Task: estimate the PBEsol result for TiNbGe2Si2 [F222] (on the lattice of TiVGe2Si2).
Answer: calculated VBM–CBM gap 0.00 eV

Task: estimate the PBE0@PBE result for tetragonal Ca4NSbBr2 [I-4m2] (under 1 GPa).
Answer: calculated VBM–CBM gap 2.97 eV

Q: What does HSE06@PBE give for tetragonal GeY2S4 [I-4m2] (uniaxially strained by +2.25% along [001], zero transverse strain)?
A: The calculated VBM–CBM gap is 1.96 eV.

Task: estimate the HSE06@PBE result for tetragonal LaBiAl2O6 [P4/nbm].
Answer: calculated VBM–CBM gap 4.16 eV

Task: estimate the rev-vdW-DF2 result for hexagonal boron monophosphide [P-6m2] (ε_biax = +1% in the (0001) plane) (remark: doubtful: the k-points may have missed a band edge, or a crossing of bands).
Answer: calculated VBM–CBM gap 0.65 eV
Experimentally, unstrained BP (adamantine, F-43m) has a band gap of 2.0 eV (300 K).

Q: What does HSE06@PBE give for rhombohedral ordered LiTa0.5Nb0.5O3 [R-3] (under 8 GPa)?
A: The calculated VBM–CBM gap is 4.87 eV.

Q: What does GFN1-xTB (tight binding) give for trigonal HfSi3C4 [P3m1]?
A: The calculated VBM–CBM gap is 1.26 eV.

Task: estimate the PBE result for trigonal CuGeSb2Se5 [P3m1].
Answer: calculated VBM–CBM gap 0.00 eV

Q: What does PBEsol0 give for rutile hafnium dioxide [P42/mnm]?
A: The calculated VBM–CBM gap is 6.28 eV.
In the lab, HfO2 (phase not stated) shows a band gap of 5.65 eV (indirect).

Task: estimate the PBE result for WSSe [R3m].
Answer: calculated VBM–CBM gap 0.83 eV
In the lab, WSSe (R3m) shows an optical gap of 1.77 eV (film, 1 layer, 295 K, micro-photoluminescence peak).

Q: What does PBEsol give for orthorhombic Sr2ZrSnO6 [Amm2]?
A: The calculated VBM–CBM gap is 2.63 eV.

Q: What does RPBE give for TlAlF4 [P4/mmm]?
A: The calculated VBM–CBM gap is 4.40 eV.

Q: What does PBE give for Pd2AuIn [Fm-3m] (at 5 GPa)?
A: The calculated VBM–CBM gap is 0.00 eV.

Task: estimate the PBE+D3(BJ) result for monoclinic WZrS2Se2 [Pm].
Answer: calculated VBM–CBM gap 0.00 eV

Task: estimate the HSE06 result for rhombohedral ordered Si0.5Sn0.5 [R3m].
Answer: calculated VBM–CBM gap 1.03 eV

Q: What does HSE06 give for monoclinic ordered In0.5Ga0.5As [Cm]?
A: The calculated VBM–CBM gap is 0.44 eV.
In the lab, In0.5Ga0.5As (alloy, F-43m) shows a band gap of 0.75 eV.

Task: estimate the PBE result for orthorhombic Ta3Ge4Si2 [C222] (uniaxially strained by +2% along [001], zero transverse strain).
Answer: calculated VBM–CBM gap 0.00 eV

Task: estimate the GLLB-SC result for HgZnS2 [P63mc] (+0.8% uniaxial strain along [11-20]).
Answer: calculated VBM–CBM gap 1.23 eV

Task: estimate the GW (G0W0@PBEsol) result for KBiHf2O6 [Amm2].
Answer: calculated VBM–CBM gap 4.94 eV

Task: estimate the HSE06 result for rhombohedral ordered In0.5Al1.5O3 [R-3] (at the lattice parameters of InGa3O6).
Answer: calculated VBM–CBM gap 4.39 eV

Task: estimate the PBEsol result for Zn2SSe [R3m] (+2.4% uniaxial strain along [0001], other dimensions held).
Answer: calculated VBM–CBM gap 1.26 eV

Q: What does GW (G0W0@PBE) give for monoclinic ordered W0.25Mo0.75S2 [Cm] (under uniaxial strain of +2% in the [010] direction)?
A: The calculated VBM–CBM gap is 1.28 eV.

Q: What does PBEsol give for CrFeCo2N4 [Cm] (-0.5% biaxial strain in the (001) plane)?
A: The calculated VBM–CBM gap is 0.00 eV.

Q: What does PBEsol give for orthorhombic VNbO4 [Cmmm] (under 10 GPa)?
A: The calculated VBM–CBM gap is 0.00 eV.

Task: estimate the PBEsol result for tetragonal Co3Cu [I4/mmm] (ε_biax = -0.8% in the (110) plane).
Answer: calculated VBM–CBM gap 0.00 eV

Task: estimate the r2SCAN result for orthorhombic ZrTa2Si6 [C222] ((010) plane strained biaxially by -2.4%, remaining dimensions unchanged).
Answer: calculated VBM–CBM gap 0.00 eV

Task: estimate the WC result for monoclinic Cs2PNO6 [Pm] ((100) plane strained biaxially by +2%, remaining dimensions unchanged).
Answer: calculated VBM–CBM gap 2.93 eV

Task: estimate the HSE06 result for In4Al2As5Sb [Cm] (+2% biaxial strain in the (100) plane).
Answer: calculated VBM–CBM gap 0.69 eV

Q: What does HSE06 give for monoclinic ordered HfSnS3.5Te0.5 [Cm]?
A: The calculated VBM–CBM gap is 0.55 eV.

Q: What does PBE0 give for tetragonal barium aluminum tantalate [P4/mmm]?
A: The calculated VBM–CBM gap is 2.97 eV.

Task: estimate the PBE0 result for rhombohedral Cd2PI [R3m].
Answer: calculated VBM–CBM gap 1.47 eV

Task: estimate the GFN1-xTB (tight binding) result for a free-standing 2D crystal of W3S5Te (-0.75% equibiaxial in-plane strain).
Answer: calculated VBM–CBM gap 1.98 eV